Computed values

c-Hf₃N₄ was studied in AM05, where its c33 equals 474 GPa, its c44 equals 148 GPa and its c66 equals 148 GPa.
Within PBE+D3, zircon-type YCrO₄ (remark: D3 may have made this false) is found to have a spin contribution to the Cr magnetic moment of 0.75 μB.
Within PBE0, Li₂B₄O₇ [I4₁cd, tetragonal] is found to have a K_0 of 42 GPa.
Na3MoO4Cl [P4/nmm] (on the r2SCAN structure) was studied in HSE06 with spin-orbit coupling, where its computed band-gap energy equals 5.9 eV.
In the lab, YInO3 (P63cm) shows a = 6.273, c = 12.256 Å (powder X-ray diffraction). Within r²SCAN+rVV10, h-YInO₃ is found to have a lattice constant a of 6.270 angstrom and a lattice parameter c of 12.246 angstrom.
Within optB86b-vdW, LuCoC₂ [Amm2, orthorhombic] is found to have a spin contribution to the Co magnetic moment of 0.00 μB.
When Rb2Cu2TiS4 (P42/mcm) is measured, a = 5.605, c = 13.154 Å (153 K, diffraction). Within RPBE, Rb₂Cu₂TiS₄ [P4₂/mcm, tetragonal] is found to have a lattice constant a of 5.753 angstrom and a lattice parameter c of 13.781 angstrom.
As measured, LiNiPO4 (Pnma) has a volume of 9.81 Å³/atom (diffraction). olivine LiNiPO₄ was studied in r²SCAN+D4, where its average volume per atom equals 10 Å³/atom.
Measurements on InP (F-43m) find a bulk modulus of 72 GPa (zincblende). Within PBE0, zinc-blende InP is found to have a K_0 of 70 GPa.
Experiment gives In6S7 (P21/m) a volume of 22.86 Å³/atom (diffraction). In₆S₇ [P2₁/m, monoclinic] was studied in DFT-PBEsol, where its average volume per atom equals 23 Å³/atom.
Experiment gives Zr3Au (Pm-3n) a volume of 20.64 Å³/atom (diffraction). Within DFT-PBE, A15 Zr3Au [Pm-3n] is found to have an average volume per atom of 21 Å³/atom.
Within revPBE+D3, Rh₂Si [Pnma, orthorhombic] is found to have a heat of formation of -0.8 eV/atom.